compound & space group & case & method & remark & result & observed \\
\hline
LaTeF & P4/nmm & (100) facet, 10.6 Å film & DFT (LDA) & - & E$_{vac}$ − E$_{CBM}$ 3.37 eV & - \\
HfSnSi$_2$O$_8$ & I-4m2 & - & LAK & doubtful: it includes the strain energy of another functional's geometry & energy of mixing ΔE$_{mix}$ (reference states: HfSiO$_4$ and SnSiO$_4$, both in space group I41/amd) -3.636 meV atom⁻¹ & - \\
AgCu$_2$Sn & P2$_1$/m & Fe$_{\mathrm{Cu}}$ center (next to 2 Ag, 6 Cu and 4 Sn), 6.25% Fe & optB88-vdW & - & N(E) within ~0.4 eV of E$_F$ 0.318 states/eV per atom; spin polarization near the Fermi level -18.84 %; net spin magnetic moment per cell 2.166 μB; highest spin magnetic moment among all atomic sites 2.062 μB & - \\
aluminium antimonide & F-43m & (110) facet, 10.9 Å film & DFT-PBEsol & - & ionisation energy 4.88 eV & ionisation energy 5.22 eV ((110) face) \\
Ti$_2$ZrSe$_4$Te$_2$ & C2/m & - & rev-vdW-DF2 & - & N(E) within ~0.4 eV of E$_F$ 0.362 states/eV per atom & - \\
InGaAlAs$_3$ & - & film, in (11-20) orientation,, about 8 Å thick (on the ordered crystal's own axes) & DFT (LDA) & - & length of lattice vector a 7.050 Å; cell parameter along the b axis 9.999 Å; mean NN distance 2.451 Å; thickness d from the bottommost to the topmost atom 7.028 Å & - \\
Sc2AlGaO6 & R3 & - & hybrid DFT (HSE06) & - & calculated E$_{gap}$ 6.59 eV & - \\
TaNbCN & Imm2 & (100) facet, 6.0 Å film & PET-MAD-S 1.6 (machine-learned potential) & - & E$_{surf}$ 3.20 J/m² & - \\
Ga$_7$AlSb$_2$PAs$_5$ & Pm & - & DFT-PBEsol & - & mean interatomic distance between phosphorus and its 4 nearest neighbouring atoms 2.417 Å; mean interatomic distance between antimony and its 4 nearest neighbouring atoms 2.596 Å & - \\
Al$_2$Ga$_2$SbAs$_3$ & Cmm2 & - & DFT-PBE & - & mean atomic volume 25.3 A^3/atom & - \\
CoNiAs$_2$ & P-3m1 & - & DFT (r2SCAN) & - & mean atomic volume 13.8 A^3/atom & - \\
L12 Au$_3$Ag & Pm-3m & - & DFT-PBEsol & - & E$_{form}$ -0.05 eV per atom & - \\
HfZrAl$_2$N$_4$ & P2/m & - & PET-OMat-S (machine-learned potential) & - & energy of mixing ΔE$_{mix}$ (reference states: ZrAlN$_2$ and HfAlN$_2$, both in space group P-3m1) -1.866 meV atom⁻¹ & - \\
V$_3$CN$_2$ & P-3m1 & - & DFT-PBE & - & length of lattice vector a 2.913 Å; cell length c 7.217 Å & - \\
Zr3Ge3N8 & C2 & neutral Ge vacancy (site 2 of 2), 28-atom cell, from the pure elements & PET-OMat-S (machine-learned potential) & - & formation energy E$_f$ 4.38 eV & - \\
CoCrSi$_2$ & P2$_1$ & (001) facet, 9.0 Å film & DFT-PBEsol & - & E$_{surf}$ 2.51 J/m² & - \\
AgSe & F-43m & Li substituting for Ag, 1 in 16 & RPBE & doubtful: it includes the strain energy of another functional's geometry & energy of substitution -1.50 eV & - \\
H4FeO2Cl2 & C2/m & - & DFT (r2SCAN) & doubtful: it relaxed to a cell whose proportions differ from the given one's by over 8% & magnetic moment 0.44 μ_B/atom & saturation moment per atom 0.4722 μB (in a saturating field, 4 K, static-field magnetization) \\
HfGeO4 & F-43m & - & DFT-PBE & doubtful & mean atomic volume 25.7 A^3/atom & HfGeO4 (I41/a): volume 10.34 Å³/atom (diffraction) \\
L11 silver antimony ditelluride & - & Pb$_{\mathrm{Ag}}$ center, 1 in 7 & DFT-PBE & - & energy of substitution -0.17 eV & - \\
HfSeTe & P3m1 & - & vdW-DF-cx & doubtful: it includes the strain energy of another functional's geometry & E$_{form}$ -1.07 eV per atom & - \\
ordered Ta$_{0.5}$Nb$_{0.5}$ & - & film, in (100) orientation,, about 10 Å thick ({100} on the underlying cubic axes), with Hf for the outermost Nb & DFT (r2SCAN) & - & work function φ 3.61 eV & - \\
B1 lead monoselenide & - & Cl$_{\mathrm{Se}}$ center, 1 in 16 & WC & doubtful: it includes the strain energy of another functional's geometry & energy of substitution -0.29 eV & - \\
graphite (carbon) & P6$_3$/mmc & atomically thin sheet, 3 layers & rev-vdW-DF2 & doubtful & work function φ 4.58 eV & C (epitaxial graphene on buffer layer, P63/mmc): work function 4.28 eV (monolayer, XPEEM photoemission threshold) \\
Sb4SeS3Te2 & Pm & - & r2SCAN+D4 & - & electron effective mass m* 0.25 mₑ & - \\
WSSe & P-3m1 & atomically thin sheet, 1 layer & DFT (LDA) & doubtful & E$_{vac}$ − E$_{CBM}$ 4.19 eV & - \\
Au2Bi & Fd-3m & - & DFT-PBEsol & doubtful & N(E) within ~0.4 eV of E$_F$ 0.216 states/eV per atom & - \\
ordered Ge$_{0.25}$Si$_{0.75}$ & R-3m & - & MS2 & - & calculated largest E$_g$ near the Fermi energy 1.009 eV; calculated electronic gap between occupied and empty levels 1.009 eV & - \\
Sn2S3Se & R-3m & Bi substituting for Se, 1 in 4 & DFT-PBE & doubtful & net spin magnetic moment per cell 0.009 μB; highest spin magnetic moment among all atomic sites 0.002 μB & - \\
diboron trioxide & R-3c & - & SCAN & doubtful: it includes the strain energy of another functional's geometry & E$_{form}$ -2.58 eV per atom & B2O3 (α (hexagonal), P3121): formation enthalpy -1272.8 kJ/mol (single crystal) \\
Fe12Pt3Pd & I4/mmm & neutral Pt vacancy (site 1 of 2), 32-atom cell & DFT-PBEsol & - & N(E) within ~0.4 eV of E$_F$ 1.174 states/eV per atom; spin polarization near the Fermi level -40.68 %; net spin magnetic moment per cell 65.66 μB; highest spin magnetic moment among all atomic sites 2.679 μB & - \\
ordered Hf$_{0.5}$Zr$_{0.5}$O$_2$ & Cmmm & (010) facet, 10.4 Å film & DFT-PBEsol & - & E$_{surf}$ 1.26 J/m² & - \\